{"compound": "C1 Co2 Mn1 Ni1", "space_group": "P4/mmm", "method": "r²SCAN", "calculated band gap [eV]": 0.00}
{"compound": "In4SnTeSe4", "space_group": "R3m", "method": "HSE06", "calculated band gap [eV]": 0.72}
{"compound": "Bi1 Gd1 Ir1", "space_group": "Pnma", "method": "r²SCAN", "calculated band gap [eV]": 0.00}
{"compound": "Cl11 N3 P4", "space_group": "R3", "method": "r²SCAN+D4", "calculated band gap [eV]": 3.39}
{"compound": "wolframite-type MgWO4", "space_group": "P2/c", "method": "HSE06", "calculated band gap [eV]": 4.95, "measured": "band gap 4.06 eV (wolframite, monoclinic)"}
{"compound": "CrO", "space_group": "P42/mmc", "method": "HSE06", "calculated band gap [eV]": 2.81}
{"compound": "C3H4Se2", "space_group": "P-1", "method": "r²SCAN+rVV10", "calculated band gap [eV]": 0.93}
{"compound": "Br6 K2 Ni1", "space_group": "Fm-3m", "method": "HSE06", "calculated band gap [eV]": 0.74}
{"compound": "K2PbCl6 (potassium hexachloroplumbate(IV))", "space_group": "Fm-3m", "method": "HSE06", "calculated band gap [eV]": 2.21}
{"compound": "HfVP", "space_group": "Pnma", "method": "r²SCAN", "calculated band gap [eV]": 0.00}
{"compound": "In2 Rh1 Ru1", "space_group": "Fm-3m", "system": "NM calculation", "method": "r²SCAN", "calculated band gap [eV]": 0.00}
{"compound": "K1 O2 Rb1", "space_group": "Imm2", "method": "QSGW", "calculated band gap [eV]": 6.71}
{"compound": "Ga3 Os1 Tb1", "space_group": "Pm-3m", "method": "PBE", "remark": "4f levels left out", "calculated band gap [eV]": 0.00}
{"compound": "Ge4 Ir1 Pt3 Th2", "space_group": "P4mm", "method": "r²SCAN", "calculated band gap [eV]": 0.00}
{"compound": "defect chalcopyrite cadmium gallium sulfide", "method": "DD-RSH-CAM with spin-orbit coupling", "calculated band gap [eV]": 3.88, "measured": "band gap 3.44 eV"}
{"compound": "Ba1 Ca2 N2", "space_group": "P-3m1", "method": "HSE06", "calculated band gap [eV]": 2.07}
{"compound": "La1 Mn2 P1 Si1", "space_group": "I4mm", "method": "r²SCAN", "calculated band gap [eV]": 0.00}
{"compound": "Cu1 Ni3 O4", "space_group": "Pm-3m", "method": "r²SCAN+U", "calculated band gap [eV]": 0.00}
{"compound": "LiMnPO4 (lithium manganese(II) phosphate)", "space_group": "Cc", "method": "r²SCAN+U", "calculated band gap [eV]": 4.03}
{"compound": "HfNBr (hafnium nitride bromide)", "space_group": "P4/nmm", "method": "r²SCAN+rVV10", "calculated band gap [eV]": 2.76}
{"compound": "SmAlO3", "space_group": "Pnma", "method": "HSE06", "remark": "4f levels left out", "calculated band gap [eV]": 6.37}
{"compound": "Bi1 Nb2", "space_group": "I4/mmm", "method": "r²SCAN", "calculated band gap [eV]": 0.00}
{"compound": "Ac1 Na1 Se2", "space_group": "P63mc", "method": "an optimally tuned hybrid with spin-orbit coupling", "calculated band gap [eV]": 3.90}
{"compound": "Ir1 Mg1 Mn1 Sn1", "space_group": "F-43m", "method": "r²SCAN", "calculated band gap [eV]": 0.00}
{"compound": "Eu2PCl", "space_group": "R-3m", "method": "r²SCAN+rVV10", "calculated band gap [eV]": 0.00}
{"compound": "Lu1 Se2 Tl1", "space_group": "Fd-3m", "method": "r²SCAN+rVV10", "calculated band gap [eV]": 1.39}
{"compound": "thortveitite-type erbium pyrosilicate", "method": "HSE06", "remark": "4f levels left out", "calculated band gap [eV]": 6.71}
{"compound": "Ac2 I2 Sn1", "space_group": "R-3m", "method": "HSE06", "calculated band gap [eV]": 0.69}
{"compound": "Li2BiO2I", "space_group": "Amm2", "method": "HSE06", "calculated band gap [eV]": 2.65}
{"compound": "CoV2O6 (cobalt(II) metavanadate)", "space_group": "C2", "method": "r²SCAN+U", "calculated band gap [eV]": 2.00}
{"compound": "As4 Cs2 Mg3 Si1", "space_group": "C222", "method": "HSE06", "calculated band gap [eV]": 1.75}
{"compound": "AlCrO3", "space_group": "R32", "method": "HSE06", "calculated band gap [eV]": 4.90}